DFT results

Task: estimate the revTPSS result for tetragonal Co2WMoTa4 (space group P4/mmm) (1:1 superlattice).
Answer: net moment 0.3 μB/atom

Task: estimate the PBE result for cubic WMnSrBaO6 (space group F-43m) (1:1 superlattice).
Answer: net moment 0.5 μB/atom

Task: estimate the PBEsol result for monoclinic Ni4PtCuFe2 (space group P2/m) (1:1 superlattice).
Answer: net moment 1.1 μB/atom

Q: What does PBE+D2 give for trigonal MnZnS2 (space group P3m1)?
A: The net moment is 1.2 μB/atom.

Task: estimate the PBEsol result for cubic CoWTa2 (space group Fm-3m).
Answer: net moment 0.3 μB/atom

Task: estimate the rSCAN result for orthorhombic Ni2Pt3CoFe2 (space group Pmm2).
Answer: net moment 1.4 μB/atom

Q: What does LDA give for monoclinic VAlSe2S2 (space group Pm) (1:1 superlattice)?
A: The net moment is 0.0 μB/atom.

Q: What does PBE give for monoclinic Cu4Ni2IrCo (space group Pc) (2:2 superlattice)?
A: The net moment is 0.4 μB/atom.

Task: estimate the PBE result for NiIr (space group Pmmm) (3 + 3 superlattice).
Answer: net moment 0.1 μB/atom

Task: estimate the PBE result for hexagonal PdNi (space group P-6m2) (1:1 superlattice) (remark: doubtful).
Answer: net moment 0.5 μB/atom

Q: What does optB86b-vdW+U give for tetragonal CdMnCu2K2S4 (space group P-4m2) (2:2 superlattice)?
A: The net moment is 0.5 μB/atom.

Task: estimate the PBEsol result for MnFe3Pt2Ni2 (space group Amm2).
Answer: net moment 1.7 μB/atom

Q: What does PBE+D3(BJ) give for a two-dimensional structure of MnS2 (2L, parallel orientation, S eclipsing S)?
A: The net moment is 1.0 μB/atom.

Task: estimate the LDA result for tetragonal CrVS4 (space group I-4) (1:1 superlattice).
Answer: net moment 0.5 μB/atom

Task: estimate the PBEsol result for a two-dimensional structure of VS2 (bilayer, 180° twist, S above a hollow site).
Answer: net moment 0.3 μB/atom

Task: estimate the optB86b-vdW result for orthorhombic Co6FeMn (space group Pmm2) (1:1 superlattice) (remark: doubtful).
Answer: net moment 1.0 μB/atom

Q: What does BLYP give for tetragonal CoMnLa2Ge2 (space group P-4m2) (remark: doubtful)?
A: The net moment is 0.2 μB/atom.

Q: What does PBE give for rhombohedral RuZrPb2O6 (space group R3m)?
A: The net moment is 0.2 μB/atom.

Task: estimate the PBE result for trigonal MnZnSeS (space group P3m1) (2:2 superlattice).
Answer: net moment 1.2 μB/atom

Q: What does r2SCAN give for tetragonal VGeO4 (space group P-421m) (2:2 superlattice)?
A: The net moment is 0.2 μB/atom.

Q: What does LAK give for MoVS2Te2 (space group P3m1)?
A: The net moment is 0.2 μB/atom.

Q: What does LDA+U give for trigonal ZnCoOSe (space group P3m1)?
A: The net moment is 0.7 μB/atom.

Q: What does PBE give for C15 HfFe2 (space group Fd-3m)?
A: The net moment is 1.1 μB/atom.
When it is measured, the saturation moment per atom is 1.12 μB (4.2 K, saturation magnetization).

Q: What does PBEsol give for orthorhombic CoFeB2 (space group Pmn21)?
A: The net moment is 0.3 μB/atom.